Computed values

## rhombohedral Ba2SrH3O3Br3 (R3, no. 146), ε_[11-20] = -1%, uniaxial
SevenNet-l3i5 (machine-learned potential) results
V/N: 22 Å³/atom

## tetragonal HfZr3Ta4N4 (I4mm, no. 107)
PET-OMat-S (machine-learned potential) results
V/N: 14 Å³/atom

## tetragonal HfTiWPd (P4mm, no. 99)
DFT-r2SCAN results
V/N: 17 Å³/atom

## trigonal LaAl2Ge2 (P-3m1, no. 164)
DFT-HSE06 results
V/N: 22 Å³/atom
measured: volume 22.43 Å³/atom (diffraction)

## TaHf2Mo3Al2 (C2)
r2SCAN+D3(BJ)-ATM results
V/N: 17 Å³/atom

## tetragonal SrNi2As2 (I4/mmm, no. 139), +1.5% biaxial strain parallel to (100)
DFT-PBEsol results
V/N: 18 Å³/atom

## hexagonal N (nitrogen) (P63/mmc, no. 194), P = 0.5 GPa
rVV10 results
remark: doubtful: two programs disagree under rVV10
V/N: 18 Å³/atom

## orthorhombic ordered Mo0.625W0.375 (Cmmm, no. 65)
DFT-r2SCAN results
V/N: 16 Å³/atom

## orthorhombic Ca2CdCuGa6 (C222, no. 21)
PET-MAD-S 1.6 (machine-learned potential) results
V/N: 19 Å³/atom

## monoclinic RbSnS2F (P21/m, no. 11)
DFT-r2SCAN results
V/N: 25 Å³/atom

## rhombohedral Sn2Pb3Si3 (R3m, no. 160)
DFT-PBEsol results
V/N: 28 Å³/atom

## tetragonal ordered Ga0.4Al0.6N (I4/mmm, no. 139), P = 4 GPa
LAK results
V/N: 9 Å³/atom

## Cu2ZrTe3 (C2/m), at 2 GPa
DFT-HSE06 results
V/N: 24 Å³/atom

## rhombohedral ordered Rb0.8Li0.2I (R-3m, no. 166)
MACE-MPA-0 (machine-learned potential) results
V/N: 46 Å³/atom

## AuYTe2 (R3m)
HSE06+D3(BJ) results
V/N: 32 Å³/atom

## Al5InAs6 (P-31m), -3% uniaxial strain along [1-100]
BEEF-vdW results
V/N: 20 Å³/atom

## cubic Zr6PtCu (Pm-3, no. 200)
DFT-PBEsol results
V/N: 19 Å³/atom

## Y2Co2RhSi (C2/m)
vdW-DF3-opt2 results
V/N: 16 Å³/atom

## trigonal Cs2TiF6 (cesium hexafluorotitanate) (P-3m1, no. 164)
r2SCAN+SOC results
V/N: 18 Å³/atom
measured: volume 18.59 Å³/atom (295 K, diffraction)

## tetragonal SrHfPd2 (P4/mmm, no. 123)
optB86b-vdW results
V/N: 21 Å³/atom

## orthorhombic Ga3AlAs2Sb2 (Cmm2, no. 35)
DFT-PBEsol results
V/N: 26 Å³/atom

## trigonal BaCa2Br6 (P-31m, no. 162), ε_[0001] = +1.2%, uniaxial
DFT-PBEsol results
V/N: 36 Å³/atom

## tetragonal Ta3W2Co (P4/mmm, no. 123)
SG4 results
V/N: 16 Å³/atom

## CaIn2PbBr6 (R3), +3% uniaxial strain along [0001]
DFT-r2SCAN results
V/N: 37 Å³/atom